Calculated properties

Within LDA, In5P4Sb [I-4m2] (-3% (001) biaxial strain, out-of-plane dimension fixed) (remark: doubtful: the gap is so narrow that the bands may be crossed or inverted) is found to have a calculated band-gap energy of 0.1 eV.

Within PBE0, Pd2Cl5F3 [Cm] (remark: doubtful) is found to have a calculated band-gap energy of 2.2 eV.

GaTaO4 [Cmmm] was studied in PBEsol, where its calculated band-gap energy equals 2.0 eV. In the lab, GaTaO4 (P2/c) shows a band gap of 4.61 eV (powder, diffuse reflectance).

Mn2Ge [P63/mmc] ((0001)-plane biaxial strain: +1%) was studied in rev-vdW-DF2, where its calculated band-gap energy equals 0.0 eV.

YPb2NbO6 [C2/m] was studied in MGGAC, where its calculated band-gap energy equals 2.4 eV.

CaMg3Se4 [Cm] (P = 1 GPa) was studied in HSE06, where its calculated band-gap energy equals 2.7 eV.

LiAgPb2I6 [R3] was studied in DSH, where its calculated band-gap energy equals 3.6 eV.

Within GW (G0W0@HSE06), Ba3SrNb2O9 [P-3m1] (+2% axial strain in the [11-20] direction) is found to have a calculated band-gap energy of 4.9 eV.

Within HISS+SOC, Cu2Ag2SnSb [P4mm] is found to have a calculated band-gap energy of 0.0 eV.

Within HSE06, MgCdPbSiPAs3 [P1] is found to have a calculated band-gap energy of 0.9 eV.

Within r2SCAN+D3(BJ)-ATM+SOC, Fr4SeS5 [Cm] is found to have a calculated band-gap energy of 1.5 eV.

TaMo2N3 [Amm2] (in the TaNb2N3 lattice) was studied in HSE06, where its calculated band-gap energy equals 0.0 eV.

Si3Ge [Fm-3m] (in the Ga3Ge lattice) was studied in PBEsol, where its calculated band-gap energy equals 0.0 eV.

Within PBEsol, La4Al3GaO12 [P-1] is found to have a calculated band-gap energy of 4.0 eV.

Within DD-r2SCANH+SOC, ZnCd4S3Te2 [P1] is found to have a calculated band-gap energy of 2.0 eV.

Within PBEsol+D3(BJ), GeSi7C2 [R3m] (at 2 GPa) is found to have a calculated band-gap energy of 0.0 eV.

Within HSE06, ZrTi3Ta4Si4 [I4mm] is found to have a calculated band-gap energy of 0.0 eV.

Ta2SiGe3 [Cm] was studied in BEEF-vdW, where its calculated band-gap energy equals 0.0 eV. Experimentally, TaGe1.5Si0.5 (alloy) has a band gap of 0 eV (metallic, no gap).

Sn2GeSi5 [P-42m] was studied in HISS, where its calculated band-gap energy equals 1.1 eV.

Within HSE06, SnGe7C4 [P3m1] (ε = +1% along [11-20], all other strain components zero) is found to have a calculated band-gap energy of 0.0 eV.

GaAl3BAs5 [R3m] was studied in HSE06, where its calculated band-gap energy equals 1.0 eV.

Within HISS, Sr2Cr3As2O2 [I-4m2] (at 8 GPa) is found to have a calculated band-gap energy of 0.0 eV.

Nb4Rh4Sn3Sb [P-43m] (+1% biaxial strain in the (111) plane) was studied in optB88-vdW, where its calculated band-gap energy equals 0.0 eV.

NaInW2O8 [P-3m1] was studied in r2SCAN, where its calculated band-gap energy equals 5.1 eV.

Pd3In [Pm-3m] (ε = +1.6% along [110], all other strain components zero) was studied in WC, where its calculated band-gap energy equals 0.0 eV.

Hf3Pt3Ge2C [I-4m2] (in the Ti3Pt3Ge2C lattice) was studied in PBEsol0, where its calculated band-gap energy equals 1.7 eV.

Within LDA, Y2ZrN3 [P-3m1] (P = 8 GPa) is found to have a calculated band-gap energy of 0.0 eV.

Sn3TeSe5 [R3] ((0001)-plane biaxial strain: +1.5%) was studied in HSE06, where its calculated band-gap energy equals 0.8 eV.

IrPd3Cu4 [P4/mmm] was studied in HSE06, where its calculated band-gap energy equals 0.0 eV.

Within PBEsol, CdZn2SSe2 [Imm2] (on the lattice of MgZn2SSe2) is found to have a calculated band-gap energy of 1.1 eV.

Within B3PW91, Rb3SbTe3 [R3m] (in the Cs3SbTe3 lattice) is found to have a calculated band-gap energy of 2.3 eV.

Within r2SCAN+D3(BJ), tetragonal ZnP2 (+4.5% shear deformation between [001] and [100]) is found to have a calculated band-gap energy of 1.6 eV. When unstrained ZnP2 (P41212) is measured, the band gap is 2.14 eV (300 K, indirect absorption edge).